DFT results

According to r2SCAN, Rb3ScTeO6 (R-3c) has a bulk modulus B of 54 GPa.
At the PBEsol level, Zr$_2$Ta$_2$C$_3$As (P6$_3$/mmc) (rich: C) shows a surface energy of the most stable facet and termination in the C-rich limit of 0.93 J m-2 and a C-rich-limit work function ϕ of the energetically favoured termination of the easiest-to-form face of 5.29 eV.
According to r²SCAN+rVV10, ordered InAs$_{0.5}$P$_{0.5}$ (I$\bar{4}$2d) has a net spin moment of 0.00 Bohr magnetons per atom.
According to r²SCAN+rVV10, In23CmAs8Se24 (Cm) has a crystal density of 5.43 g/cm3, an energy relative to competing phases of 49 meV/atom and a cohesive energy of 3.35 eV per atom.
According to r²SCAN+U, YVO3 (Pnma) has a shear modulus G of 94 GPa and a Young's modulus E of 243 GPa.
According to DD-r²SCANH with spin-orbit coupling, CsRbCuAs (Pmn2$_1$) has a DD-r2SCANH minimum direct gap minus fundamental gap of 0.00 eV.
According to r2SCAN, PtMoO$_4$ (C2/c) has a calculated band gap of 1.65 eV.
According to r²SCAN+rVV10, Lu2NiSb2 (I-42d) has a bulk modulus B of 88 GPa.
At the r2SCAN level, Sc$_2$Hf$_5$NbN$_8$ (P$\bar{3}$m1) shows an E$_{form}$ of -1.93 eV per atom.
At the HSE06 level, MgLi$_{2}$SiTe$_{3}$Se (Pc, no. 7) shows a calculated band gap of 2.78 eV.
At the r²SCAN+rVV10 level, the (221) surface plane of ordered InSb$_{0.25}$As$_{0.75}$ (Cmcm) shows a surface formation energy of 0.50 J m-2.
According to r2SCAN, LiGaO2 (Fd-3m) has a cell volume per atom of 8.8 Å³ per atom. Experimentally, LiGaO2 (Pna21) has a volume of 10.75 Å³/atom (diffraction).